Computed values

revTPSS run on ordered Ge₀.₂₅Si₀.₇₅ (C2, monoclinic) (remark: doubtful: the gap is so narrow that the bands may be crossed or inverted) finished: calculated smallest direct gap = 0.351 eV
MACE-MPA-0 (machine-learned potential) run on TiTaRu₂ (Pmma, orthorhombic) finished: volume = 15.2 Å³/atom
GGA-PBEsol run on ordered Sc₀.₈Al₀.₂N (Immm, orthorhombic), (010)-plane biaxial strain: +2.4%, cell clamped out of plane finished: energy relative to the unstrained cell = 18.58 meV/atom, mean in-plane stress, positive in tension = 11.22 GPa
GGA-PBEsol run on MnTe (P63/mmc), at 6 GPa finished: mean Fermi velocity = 2.542 10⁵ m/s, largest spin moment on one atom = 3.059 μB; vs expt.: MnTe (NiAs type, P63/mmc) at ambient pressure: ordered moment = 5 μB (for Mn)
GGA-PBEsol run on InGa₆AlN₈ (Cm, monoclinic), ε_[100] = +3%, uniaxial finished: lattice constant a = 22.34 Å, lattice constant b = 3.194 Å, lattice constant c = 5.556 Å, density = 5.853 g/cm³, mean distance to the nearest neighbour = 1.952 Å, shortest distance from Ga to its first shell of neighbours = 1.917 Å
MACE-MPA-0 (machine-learned potential) run on YIn₂GaO₆ (R3, rhombohedral) finished: volume = 12.8 Å³/atom
r²SCAN run on LaPd2Ga3 (P6/mmm), +2.4% biaxial strain in the (10-10) plane finished: lattice constant c = 4.408 Å, density = 8.230 g/cm³, mean distance to the nearest neighbour = 2.755 Å, shortest distance from Pd to its first shell of neighbours = 2.687 Å, longest distance from Pd to its first shell of neighbours = 2.718 Å, strain normal to the (10-10) plane = -1.857 %; vs expt.: unstrained LaPd2Ga3 (P6/mmm): a = 5.444, c = 4.276 Å (diffraction)
r²SCAN run on Ge2In2STe4 (Cm), at 8 GPa finished: volume = 24.6 Å³/atom
GGA-PBEsol run on TaTe₄ (P4/mcc, tetragonal), (001)-plane biaxial strain: -3.6%, cell clamped out of plane finished: mean distance to the nearest neighbour = 2.840 Å, shortest distance from Te to its first shell of neighbours = 2.840 Å, longest distance from Te to its first shell of neighbours = 3.224 Å
LDA run on WO₃ (P2₁/c, monoclinic) (remark: doubtful) finished: hole mass (harmonic mean over directions) = 2.449 m_e
GGA-PBE run on Zr₃Ta₃Ga₄ (Amm2, orthorhombic) finished: density of states within about 0.2 eV of the Fermi level = 0.706 states/eV per atom
SCAN run on Ti2InC (P63/mmc) finished: density of states within about 0.2 eV of the Fermi level = 0.287 states/eV per atom
GGA-PBEsol run on SiSn (P63/mmc) finished: bulk modulus = 70 GPa
r2SCAN+D3(BJ) run on CuSe₂O₅ (C2/c, monoclinic), biaxially strained by +0.75% in the (010) plane (remark: not the ground state) finished: largest spin moment on one atom = 0.648 μB, energy relative to the unstrained cell = 0.004 meV/atom, mean in-plane stress, positive in tension = 0.336 GPa; vs expt.: unstrained CuSe2O5 (monoclinic, C2/c): ordered moment = 0.52 μB (single crystal, for Cu, 6 K, single-crystal neutron diffraction)
PET-OMAD-S (machine-learned potential) run on MoSi2-type OsAl₂, biaxially strained by +0.8% in the (001) plane finished: lowest optical phonon at the zone centre (negative if imaginary) = 242.9 cm⁻¹
PET-OMat-S+D3(BJ) (machine-learned potential) run on ordered WS₀.₅Se₁.₅ (Pmm2, orthorhombic) finished: volume = 19.4 Å³/atom